Computed values

## C6H10S2 (P21/c), -0.75% biaxial strain in the (001) plane
rVV10 results
hole conductivity effective mass (directional harmonic mean): 1.270 mₑ
E_strained − E_unstrained: 0.118 meV/atom
half-trace of the in-plane stress tensor (compression negative): -0.172 GPa

## ZnSiO3 (R3c)
HSE06 results
lowest zone-center optical phonon frequency (negative if imaginary): 110.4 1/cm

## AlCoTi (P-62m, no. 189)
r²SCAN results
magnetic moment: 0.07 μB per atom

## Co4NNi4 (I4/mmm, no. 139)
HSE06 results
remark: doubtful
volume: 11.0 A^3/atom

## Na2TiWN4 (I-4)
MACE-MPA-0 (machine-learned potential) results
E_f: -0.83 eV/atom

## Ag3BiCd2O6 (C2/m, no. 12)
MACE-MPA-0 (machine-learned potential) results
E_f: -0.83 eV/atom

## Mg3STe2 (Imm2, no. 44)
GGA-PBEsol results
computed band gap: 1.89 eV

## Pt5Ru (Cmmm, no. 65)
PET-OMat-S (machine-learned potential) results
isotropic shear modulus μ (Hill approximation): 78.25 GPa
modulus of elasticity (Hill average): 211.7 GPa
Voigt-Reuss-Hill Poisson ratio ν_VRH: 0.353
vL (polycrystal): 4.202 km/s
polycrystalline shear wave velocity: 2.005 km/s
θD from elastic constants: 270.4 K

## Sn2Ta (P6_422, no. 181)
r²SCAN results
E_f: 0.14 eV/atom

## HfO4V (C2/m, no. 12)
GGA-PBEsol results
volume: 12.8 A^3/atom

## Ga2LaZn4 (Cmmm, no. 65), at 20 GPa
r²SCAN results
computed band gap: 0.00 eV

## ordered Hf0.25Ti0.75Se2 (C2/m, no. 12)
r²SCAN results
DOS within ~0.4 eV of EF: 0.195 states/eV per atom

## Ca3Pt4Sc (P4/mmm, no. 123)
HSE06 results
remark: doubtful
DOS within ~0.2 eV of EF: 0.356 states/eV per atom

## Ti4RuRh (P4/mmm)
MS2 results
remark: doubtful: it includes the strain energy of another functional's geometry
E_f: -0.58 eV/atom

## CaGeHg (Pnma, no. 62)
LDA (VWN) results
DOS within ~0.4 eV of EF: 0.296 states/eV per atom

## K2NiF4-type Ca2GeO4 (I4/mmm), +0.75% biaxial strain in the (100) plane
r²SCAN results
electron effective mass: 0.43 mₑ

## DyGa3InTi2 (Fmm2, no. 42), +5.4% shear strain between [001] and [010]
MACE-MPA-0 (machine-learned potential) results
E_strained − E_unstrained: 5.722 meV/atom
shearing stress: 1.794 GPa

## Be2HgSe3 (Cc)
GGA-PBEsol results
volume: 20.2 A^3/atom

## ordered Cd0.8Hg0.2S0.2Te0.8 (R3m, no. 160)
Stillinger-Weber (force field) results
isotropic shear modulus μ (Hill approximation): 21.05 GPa
modulus of elasticity (Hill average): 54.76 GPa
elastic constant C11: 76.08 GPa
elastic constant C12: 31.88 GPa
elastic constant C13: 29.19 GPa
elastic constant C33: 79.77 GPa

## GeO8Si2Ti (Pm, no. 6)
MACE-MPA-0 (machine-learned potential) results
B0: 233 GPa

## Nb4O5 (P42/nmc), -1.6% biaxial strain in the (110) plane
r²SCAN results
a: 6.650 Å
c-axis lattice parameter: 4.734 Å
ρ: 7.168 g/cm3
average nearest-neighbour interatomic distance: 2.080 Å
smallest first-neighbour distance of oxygen: 2.064 Å
maximum first-shell bond length around oxygen: 2.191 Å
experimental value: unstrained Nb4O5 (P42/nmc): a = 6.651, c = 4.814 Å (diffraction)

## Ag3Al5 (Pmmm, no. 47)
r²SCAN results
a: 4.012 Å
lattice parameter b: 4.050 Å
c-axis lattice parameter: 8.142 Å
ρ: 5.755 g/cm3
average nearest-neighbour interatomic distance: 2.847 Å

## MoNiSi7Ti3 (Pmm2, no. 25)
optPBE-vdW results
E_f: -0.10 eV/atom

## AgAl2Pd6 (Fmmm, no. 69)
MS-B86bl results
DOS within ~0.2 eV of EF: 0.355 states/eV per atom

## BaClSbSr (R3m, no. 160)
RPA@r2SCAN results
E_f: -1.80 eV/atom

## SnSeTe (C2/m), +1% biaxial strain in the (100) plane
GGA-PBEsol results
volume: 27.5 A^3/atom

## Ir5Ni (Cmmm, no. 65), +1% biaxial strain in the (001) plane
PET-OMAD-S (machine-learned potential) results
volume: 13.7 A^3/atom

## SbSc2 (P4/nmm, no. 129)
r²SCAN results
DOS within ~0.2 eV of EF: 0.851 states/eV per atom

## FeMnSi (Cm, no. 8)
SevenNet-l3i5 (machine-learned potential) results
volume: 10.9 A^3/atom

## C13H6F3I2N (P2_12_12_1, no. 19), at 2 GPa
r2SCAN+D3(BJ) results
hole conductivity effective mass (directional harmonic mean): 1.386 mₑ

## Bi2CaO6Ti (R3, no. 146), at 8 GPa
GGA-PBEsol results
volume: 12.8 A^3/atom

## BaBiCuS2Se (Cmcm, no. 63)
SCAN0 results
computed lowest direct band-gap energy E_dir: 3.009 eV